DFT results

Mn2NiSn (space group P4/mmm); HISS (remark: doubtful: it relaxed to a cell whose proportions differ from the given one's by over 8%; without LO-TO splitting); maximum zone-center phonon frequency (no LO-TO splitting): 223 cm-1
Zr2CoNiPb2 (space group P-4m2); GGA-PBEsol; K0: 124 GPa
Sc4Ag2PdAl (space group R-3m); GGA-PBEsol; lowest zone-center optical phonon frequency (negative if imaginary): 53.57 cm-1
Cd3BeS2Te2 (space group Pmm2); GGA-PBEsol (remark: doubtful); static dielectric constant κ: 13.1
La6SbBi5 (space group C2/m), -1.5% uniaxial strain along [100]; r²SCAN; d_max from Sb to its first coordination shell: 3.296 angstrom; mean transverse normal strain: 0.457 %
Al5CuSe6S2 (space group R3m); BLYP; harmonic mean of the directional hole effective masses: 0.877 mₑ
ScIrNiGa (space group P63mc); PET-OMat-S (machine-learned potential); enthalpy of formation: -0.62 eV/atom
calcium hydride (CaH2) (space group Fm-3m), started as Pbcn; SevenNet-0 (machine-learned potential); atomic volume: 13.2 Å3/atom [experiment: CaH2 (Pnma): volume 11.98 Å³/atom (diffraction)]
lithium carbodiimide (Li2CN2) (space group I4/mmm); optB88-vdW; harmonic mean of the directional hole effective masses: 1.139 mₑ
Mn3Al (space group P63/mmc), on the lattice of Mn3Ga; r2SCAN+rVV10; electronic DOS in a window of about ±0.2 eV centered on the Fermi energy: 0.686 states/eV per atom; spin polarisation in the vicinity of the Fermi level: -52.76 %; maximum spin magnetic moment on a single atom: 3.482 μB
Ta5VRhNi (space group P1), P1 order with 58% unlike pairs; HSE06 (remark: doubtful: it includes the strain energy of another functional's geometry); energy difference ΔE with respect to the Pmm2 ordered configuration: 2.797 meV/atom
Ag2CaCl4 (space group C2/m), on the lattice of Ag2CaBr4; GGA-PBEsol; θD from the mean sound velocity: 139.9 K
ordered Cd0.75Mg0.25S0.5Te0.5 (space group Pmm2); PET-MAD-S 1.6 (machine-learned potential) (remark: without LO-TO splitting); maximum zone-center phonon frequency (no LO-TO splitting): 310 cm-1
Ga6AlAsSb6 (space group R3m), +2% biaxial strain in the (0001) plane; GGA-PBEsol; atomic volume: 28.7 Å3/atom
Co4CuSe8 (space group F-43m), +0.5% biaxial strain in the (111) plane; GAM; calculated band gap: 0.00 eV
Pb7S3SeTe3 (space group R3m), -4.5% biaxial strain in the (10-10) plane; HSE06; calculated lowest direct bandgap: 0.618 eV
ZnSbAs (space group P213), at 1 GPa; r²SCAN; a: 6.405 angstrom; ρ: 6.626 g/cm^3; mean NN distance: 2.569 angstrom; ⟨dNN⟩ (Zn site, 6-fold coordination): 2.679 angstrom
NaCl-type barium monoxide, +1.5% shear strain between [001] and [110]; r²SCAN (remark: doubtful); conduction-band effective mass: 0.50 mₑ [experiment: unstrained BaO (phase not stated): electron mass 0.86 m_e (500 to 700 K, polaron, Hall mobility)]
Cd2Hg3ZnS6 (space group Cm); rVV10 (remark: doubtful: it includes the strain energy of another functional's geometry); enthalpy of formation: -0.44 eV/atom
Hf2NbCo9 (space group R-3m); GGA-PBEsol; electronic DOS in a window of about ±0.4 eV centered on the Fermi energy: 1.394 states/eV per atom
VPd3 (space group Pm-3m); TPSS; electronic DOS in a window of about ±0.2 eV centered on the Fermi energy: 1.091 states/eV per atom; spin polarisation in the vicinity of the Fermi level: 85.76 %; maximum spin magnetic moment on a single atom: 1.366 μB
Ta4Pt5 (space group I4/mmm); LDA; electronic DOS in a window of about ±0.2 eV centered on the Fermi energy: 0.958 states/eV per atom
Cd3SnTe4 (space group Pm-3m), +0.75% shear strain between [110] and [001]; rSCAN; calculated band gap: 0.00 eV
Mn2CrTiS6 (space group R3); HSE06 (remark: not the ground state); electronic DOS in a window of about ±0.2 eV centered on the Fermi energy: 0.213 states/eV per atom; spin polarisation in the vicinity of the Fermi level: 100 %; maximum spin magnetic moment on a single atom: 4.274 μB